Computed values

Mg3CaAs2N6 (#1) | HSE (remark: doubtful: it includes the strain energy of another functional's geometry) | energy of mixing from Mg2AsN3 and Ca2AsN3 in the Cmc21 structure 16.98 meV/atom
SnCuY3S7 (#173), biaxially strained by +3% in the (0001) plane | r²SCAN | static dielectric constant 16.7
Ni3InC (Pm-3m) | GGA-PBEsol | Poisson's ratio (Hill average) 0.338 | longitudinal speed of sound in a polycrystal 5.923 km/s | transverse speed of sound in a polycrystal 2.929 km/s | elastic Debye temperature 438.1 K
B2CTe (#122) | GGA-PBEsol | shear modulus (Hill average) 144.0 GPa | Young's modulus (Hill average) 338.5 GPa | elastic constant C11 342.3 GPa | elastic constant C12 61.52 GPa | elastic constant C13 110.0 GPa | elastic constant C33 315.6 GPa
GaSn2CuO4 (#12), +1% uniaxial strain parallel to [001] | HSE | lowest optical phonon at the zone centre (negative if imaginary) 78.13 cm⁻¹
PH4Br (P4/nmm) | DFT-LDA | lowest optical phonon at the zone centre (negative if imaginary) 59.77 cm⁻¹
RuWMo2CN (#5) | GGA-PBEsol | calculated band gap 0.00 eV
Zn4MgSeTe4 (#44) | PET-MAD-S 1.6+D3(BJ) (machine-learned potential) | volume 27.7 Å³ per atom
Sr2RuAlO6 (Fm-3m) | LDA (VWN) (remark: not the ground state) | calculated band gap 0.00 eV
Bi2Te3-type In2Te3 (R-3m), +1.5% uniaxial strain along [11-20] | rVV10 | volume 32.4 Å³ per atom [observed: unstrained In2Te3 (F-43m): volume = 35.18 Å³/atom (diffraction)]
PdNi3C (#221) | N12 | density of states within about 0.2 eV of the Fermi level 1.169 states/eV per atom
Zn2Mg5O7 (#139), at p = 10 GPa | HSE06+BSE | binding energy of the lowest direct exciton 0.549 eV | energy of the lowest bright exciton 5.405 eV | refractive index at 589 nm with excitons 1.828
HgCdMg2Te4 (#156) | GGA-PBEsol | formation energy -0.54 eV per atom
Be2Hg4Te5Se (Cm) | MACE-MPA-0+D3(BJ) (machine-learned potential) | volume 29.0 Å³ per atom
Ca2InGaAs2 (P4mm), at 3 GPa | GGA-PBEsol | volume 23.5 Å³ per atom
AgInCu (#11) | r2SCAN+SOC | formation energy 0.03 eV per atom
Al4Pd3Ru (#229) | r²SCAN | density of states within about 0.4 eV of the Fermi level 0.403 states/eV per atom | shear modulus (Hill average) 60.42 GPa | Young's modulus (Hill average) 163.6 GPa | highest zone-centre vibration of the computed cell 312.9 cm⁻¹ | energy of mixing from PdAl and RuAl in the Pm-3m structure -28.13 meV/atom | Poisson's ratio (Hill average) 0.354
ZnTa2O6 (P42/mnm), +1.5% uniaxial strain along [001] | HSE | calculated band gap 4.45 eV [observed: unstrained ZnTa2O6 (Pbcn): band gap = 4.36 eV]
Ni9CoMn2 (#164) | r²SCAN | formation energy -0.15 eV per atom
SnPd (#194) | HSE | calculated band gap 0.00 eV [observed: SnPd (B31, Pnma): band gap = 0 eV (a metal, no gap)]
SnLi2GeSe3S (#8), biaxially strained by +0.8% in the (100) plane | optB86b-vdW | calculated smallest direct gap 1.631 eV
CaSr2BN3 (#123) | MACE-MPA-0 (machine-learned potential) | elastic constant C44 17.60 GPa | Poisson's ratio (Hill average) 0.331
Al5P2Sb3 (I-4m2) | GGA-PBEsol | mean electron effective mass 0.19 electron masses
Sn2Pb3S2Te3 (Cm) | r²SCAN | volume 31.0 Å³ per atom